With PET-MAD-S 1.6 (machine-learned potential), we obtain for CuAl₅ (P2/m) an atomic volume of 15 Å³ per atom.

Experimentally, PbI2 (R-3m) has a volume of 41.84 Å³/atom (diffraction). With MACE-MPA-0+D3(BJ) (machine-learned potential), we obtain for 12R-PbI2 (R-3m) an atomic volume of 42 Å³ per atom.

Experimentally, NbC (Fm-3m) has a volume of 11.16 Å³/atom (diffraction). Calculations on rock-salt niobium(IV) carbide with revPBE yield an atomic volume of 11 Å³ per atom.

Calculations on ScGaAl₂O₆ (R3) with DFT (PBE) yield an atomic volume of 10 Å³ per atom.

With PET-OMAD-S (machine-learned potential), we obtain for Sc₄InAlBN₇ (Cm) an atomic volume of 11 Å³ per atom.

As measured, GaAs (F-43m) has a volume of 22.59 Å³/atom (diffraction). Calculations on NaCl-type gallium(III) arsenide with DFT (PBEsol) yield an atomic volume of 19 Å³ per atom.

Calculations on Zr₂GeSiO₈ (Imm2) with rigid-ion Morse (force field) yield an atomic volume of 11 Å³ per atom.

With DFT (r2SCAN), we obtain for HfZrC₂ (P4/mmm) an atomic volume of 13 Å³ per atom.

With DFT (PBE), we obtain for AlIn₂GaO₆ (R3) an atomic volume of 11 Å³ per atom.

Calculations on Pd2Co3NiO6 (C2/m) with PET-OMat-S (machine-learned potential) yield an atomic volume of 10 Å³ per atom.

Calculations on Fe₂Co₃Mn₃ (Pmmm) with MEAM (force field) yield an atomic volume of 12 Å³ per atom.

With GFN1-xTB (tight binding), we obtain for zinc-blende SiGe (F4̄3m) an atomic volume of 23 Å³ per atom.